Computed values

crystal & space group & functional & result & measured \\
\hline
Pt$_3$Rb & #59 & r2SCAN & color coordinate L* 80; CIELAB a* -1; CIE b* 1; chroma in the CIE L*a*b* colour space 2 & - \\
Al$_{19}$Co$_6$Pr$_2$ & #12 & r2SCAN & cell volume per atom 15.5 Å^3/atom & volume = 15.78 Å³/atom (diffraction) \\
Ag$_2$Al$_3$Ga$_2$ & #2 & r2SCAN & imaginary part of the dielectric constant due to interband transitions at 3 eV 12; imaginary part of the dielectric constant due to interband transitions at 5 eV 2.3 & - \\
C12H16NiO2S8 & P-1 & r²SCAN+rVV10 & K/G 1.89; longitudinal wave speed c$_L$ 3.40 km/s; v$_t$ 1.89 km/s; mean sound velocity v$_m$ 2.11 km/s; θ$_{Debye}$ 274 K; minimum lattice contribution to the thermal conductivity 0.76 W/m·K & - \\
RbNiRuCl6 & P312 & r²SCAN+U+rVV10 & effective mass of holes in the a–b plane 9.7 mₑ; hole effective mass along [001] 37 mₑ & - \\
C$_7$H$_{15}$B$_{10}$CoS$_2$ & #2 & HSE06 & theoretical direct band gap 2.68 eV & - \\
AsInO$_4$ & #88 & r2SCAN & bandgap (r2SCAN, SOC not included) 2.28 eV & - \\
Co$_5$Sc$_{12}$Sn & #71 & r2SCAN & electronic DOS at the Fermi energy 0.55 per eV per atom & - \\
BaHSbZn & #156 & r2SCAN & cell volume per atom 23.5 Å^3/atom & - \\
Ga$_2$InN$_3$ & #36 & r2SCAN & elastic stiffness C44 81.9 GPa; elastic stiffness C55 78.9 GPa; elastic stiffness C66 89.5 GPa & - \\
ClCs$_2$F$_6$Ta & #12 & r2SCAN & theoretical direct band gap 3.66 eV; theoretical E$_{gap}$ with SO coupling 3.53 eV & - \\
AtBr$_4$Rb & #15 & r²SCAN+rVV10 & theoretical bandgap energy 2.12 eV & - \\
Ge$_2$MgNi$_2$ & #139 & r2SCAN & width of the hyperbolic frequency range 0.00 eV; avg. Im ε$_{inter}$ for λ from 800 to 2500 nm 34 & - \\
Al$_3$RhSc$_3$Sn$_2$ & #189 & r2SCAN & number of electrons in occupied 5s states per Sn atom 1.3; E$_F$-referenced center of mass of the occupied Sn 5s partial DOS -8.38 eV; number of electrons in occupied 5p states per Sn atom 3.2; E$_F$-referenced center of mass of the occupied Sn 5p partial DOS -3.21 eV & - \\
CsH$_3$Mg & #166 & HSE06 & theoretical direct band gap 4.27 eV; theoretical E$_{gap}$ with SO coupling 3.67 eV & - \\
BiMgPd$_5$ & #123 & r2SCAN & color coordinate L* 83; CIELAB a* 0.00; CIE b* 2; chroma in the CIE L*a*b* colour space 2 & - \\